Q: What does DFT (LDA) give for a rhombohedral germanium monoselenide(11-20) slab (3.9 Å thick)?
A: The ionization potential (IP) is 5.08 eV.
As measured, GeSe (orthorhombic (GeS-type, Pnma)) has an ionisation energy of 5.47 eV (photoemission).

Q: What does RPBE give for NaLiTaNbO6 (R3, no. 146)?
A: The effective mass of electrons is 1.22 mₑ.

Task: estimate the revPBE+D3 result for a layered hexagonal aluminum nitride(10-10) slab (8.6 Å thick).
Answer: ionization potential (IP) 4.66 eV
When AlN (P63mc) is measured, the ionisation energy is 9.5 eV (air-exposed epitaxial film, unchanged after sputter and anneal, synchrotron ARUPS).

Task: estimate the PBE+D3 result for a Sn2SiGe3(11-20) slab (P3m1, no. 156) (slab thickness 4.2 Å, H-passivated).
Answer: EA 2.85 eV

Task: estimate the DFT-PBEsol result for Te_Sb in orthorhombic zinc monoantimonide (Pbca, no. 61) (substitution level 1/16).
Answer: ΔE_sub 0.19 eV

Q: What does PBE0 give for SiGe5N8 (Pm, no. 6)?
A: The calculated largest spacing between adjacent energy levels near the Fermi level is 4.848 eV and the calculated HOMO-LUMO energy gap ΔE_HL is 4.848 eV.

Q: What does SCAN give for CsKAg2TiTe4 (Pma2, no. 28) (remark: doubtful: it includes the strain energy of another functional's geometry)?
A: The mixing energy relative to Cs2Ag2TiTe4 and K2Ag2TiTe4 in the P42/mcm structure is 5.408 meV/atom.

Task: estimate the DFT-r2SCAN result for a MoAlB MAB phase(001) slab (Cmcm, no. 63) (4.6 Å thick).
Answer: surface energy γ 2.90 J/m^2

Task: estimate the DFT (LDA) result for an isolated sheet of PtSSe (P21/m, no. 11) (2L).
Answer: energy of cleavage 0.46 J/m^2

Task: estimate the HSEsol result for a HfSi2C3(110) slab (Cmc21, no. 36) (14.9 Å thick).
Answer: ionization potential (IP) 4.12 eV

Task: estimate the r²SCAN+rVV10 result for IrPtGe2 (Pmn21).
Answer: E_f -0.47 eV/atom

Task: estimate the HSE06@PBE result for the (001) facet of silicon (Si) (slab thickness 9.5 Å, H-passivated).
Answer: ionization potential (IP) 5.47 eV